{"compound": "triclinic C3H3N7S3", "space_group": "P-1, triclinic", "method": "HSE06+D3", "calculated band gap [eV]": 1.87}
{"compound": "TaPd2Au", "space_group": "I4/mmm", "method": "HSE06", "calculated band gap [eV]": 0.00}
{"compound": "β-tellurium dioxide", "space_group": "Pbca, orthorhombic", "system": "under 6 GPa pressure", "method": "vdW-DF2", "calculated band gap [eV]": 2.40, "measured": "TeO2 (Pbca) at ambient pressure: optical gap 3.7 eV (optical absorption)"}
{"compound": "C11b molybdenum digermanide", "method": "r2SCAN", "calculated band gap [eV]": 0.00, "measured": "MoGe2 (phase not stated): band gap 0 eV (metallic, no gap)"}